Computed values

* B1 SSc, +2.4% uniaxial strain along [110]: LDA mean atomic volume 17 Å³ per atom [measured: unstrained SSc (Fm-3m): volume 17.23 Å³/atom (diffraction)]
* F6LaW (Fm-3m): PBEsol E_f -2.8 eV atom⁻¹
* AlNi2Ti (P63/mmc): r2SCAN mean atomic volume 13 Å³ per atom
* BCuNb (P-62m): PBEsol compression modulus 246 GPa
* AlAs2Ga2N (Cm): WC density of states within about 0.4 eV of the Fermi energy 0.095 states/eV per atom
* B19 MoPt: MACE-MPA-0 (machine-learned potential) mean atomic volume 15 Å³ per atom
* InN6Sc2Y3 (C2/m), +3.6% uniaxial strain along [010], other dimensions held: PBEsol (remark: without LO-TO splitting) highest Γ-point phonon frequency 588 cm^-1
* Ag2CsFrTe2 (P-3m1): r2SCAN+SOC E_f -0.8 eV atom⁻¹
* MoW3S12 (P4): HSE06+D3 ρ_calc 4.443 g/cc, mean NN distance 2.133 angstrom, a-axis lattice constant 5.741 angstrom, unit-cell edge length c 11.70 angstrom, mean interatomic distance between tungsten and its 5 nearest neighbouring atoms 2.281 angstrom, mean interatomic distance between molybdenum and its 5 nearest neighbouring atoms 2.286 angstrom
* GeTaTi (Fmmm): r2SCAN electron-phonon resistivity at 300 K 34 micro-ohm cm
* In3N8Sc5 (R-3m): r2SCAN softest optical mode frequency at q = 0 (negative if unstable) 62.43 cm^-1, κ_l,avg (300 K) 11.13 W/m·K, lattice thermal conductivity in the c direction at 300 K 9.193 W/m·K, mean κ_lat of the monoisotopic crystal at T = 300 K 11.14 W/m·K
* FIrS (P3m1): rVV10 compression modulus 63 GPa
* chalcopyrite CuInSe2 (I-42d): HSE06 calculated smallest direct gap 0.765 eV [measured: band gap 1.01 eV (chalcopyrite, quoted experimental gap-composition relation)]
* TaRe3 (P4/nmm): PBEsol stiffness matrix element C33 471.7 GPa, stiffness matrix element C44 171.8 GPa, ν_H 0.313, polycrystalline longitudinal sound velocity 5.126 km/s, transverse wave speed c_T in a polycrystalline solid 2.672 km/s, Debye characteristic temperature from elastic data 358.5 K
* YFI2 (P63/mmc), -3% biaxial strain in the (11-20) plane: HSE06+D3 calculated smallest direct gap 3.438 eV, total energy per atom referenced to zero strain 8.280 meV atom⁻¹, mean in-plane stress (negative in compression) -1.602 GPa
* RuTi2Zn (P4/mmm): rMS-RPBEl density of states within about 0.4 eV of the Fermi energy 0.518 states/eV per atom